DFT results

Compound	Space group	System	measured	Functional	Remark	Result
Mn3Fe3GaBi	P-6m2	-2% uniaxial strain along [0001]	-	DFT-PBE	-	volume 13.4 Å³/atom
2H-WSe2	P63/mmc	-4.5% biaxial strain in the (0001) plane, other dimensions held	unstrained WSe2 (P63/mmc): static permittivity 9 (along c)	PBE+D3(BJ)	-	static dielectric constant 14.3
half-Heusler MgAuSn	-	-	volume 21.95 Å³/atom (diffraction)	DFT-r2SCAN	-	volume 22.2 Å³/atom
HfZrCrN3	No. 156	-0.75% [1-100] uniaxial strain	-	DFT-HSE06	-	largest spin moment on one atom 2.492 μB
PtNi3	No. 12	-	-	DFT-r2SCAN	-	density of states within about 0.2 eV of the Fermi level 1.130 states/eV per atom; spin polarisation near the Fermi level -74.68 %; largest spin moment on one atom 0.913 μB
B2NAs	R3m	-	-	DFT-PBEsol	-	lowest optical phonon at the zone centre (negative if imaginary) 221.0 cm⁻¹
elemental iron	No. 139	under biaxial strain of -3.6% in the (110) plane	Fe (bct, I4/mmm): saturation moment per atom 2.2 μB (40 K, 0.8 nm film on MgO(001), Au capped, polarised neutron reflection)	DFT-PBE	-	net magnetic moment 0.00 μB/atom
In3PAsSb	No. 8	(001) in-plane biaxial strain of +2.25%, no out-of-plane cell relaxation	-	DFT-PBE	-	mean distance to the nearest neighbour 2.686 Å; shortest distance from As to its first shell of neighbours 2.708 Å; longest distance from As to its first shell of neighbours 2.738 Å
TaTiPd2Si4	Pm	at 5 GPa	-	DFT-r2SCAN	-	density of states within about 0.2 eV of the Fermi level 0.345 states/eV per atom
SnO2	P3221	at 16 GPa	SnO2 (P42/mnm) at ambient pressure: volume 11.91 Å³/atom (diffraction)	PET-MAD-S 1.6 (machine-learned potential)	-	volume 11.0 Å³/atom
Si3As4	No. 215	-	-	r2SCAN+SOC	-	bulk modulus 67 GPa
4H-SiC	P63mc	started as P63mc	band gap 3.2 eV (4H, scanning tunnelling spectroscopy)	GFN1-xTB (tight binding)	-	calculated band gap 2.42 eV
In3Al3P5As	No. 156	-	-	DFT-PBEsol	-	hole mass (harmonic mean over directions) 0.260 m_e
Mo6Fe11B5	C2/m	-	-	DFT-PBE	-	net magnetic moment 0.59 μB/atom
K3MoBr6	No. 225	-	-	SCAN	-	net magnetic moment 0.30 μB/atom
ordered CsBaCl2.5Br0.5	No. 65	-	-	DFT-PBE	-	calculated band gap 4.56 eV
CaCu5-type lanthanum pentanickel	-	at 8 gigapascals	LaNi5 (P6/mmm) at ambient pressure: volume 14.42 Å³/atom (diffraction)	SevenNet-l3i5 (machine-learned potential)	-	volume 13.5 Å³/atom
hexagonal tungstia	No. 191	-	-	DFT-PBEsol	doubtful: it includes the strain energy of another functional's geometry	energy relative to the P-421m structure 32.82 meV/atom
Rb2CuSbCl6	No. 225	-	-	optB88-vdW	-	calculated band gap 0.58 eV
ordered Sn0.5Ge0.5S	No. 31	-	-	rVV10	-	formation energy -0.52 eV/atom
GaAl2P3	P3m1	-	-	HSE06@PBE	-	calculated smallest direct gap 2.979 eV
Ta4Nb3C7	R3m	-	-	PET-OMat-S (machine-learned potential)	-	volume 11.3 Å³/atom
KScZr2O6	No. 123	-	-	MACE-MPA-0 (machine-learned potential)	-	volume 14.1 Å³/atom
CaAg5	No. 191	-	-	DFT-PBEsol	-	density 7.981 g/cm³; mean distance to the nearest neighbour 2.837 Å; lattice constant a 5.507 Å; lattice constant c 4.589 Å; mean distance from the Ca site to its 18 nearest neighbours 3.450 Å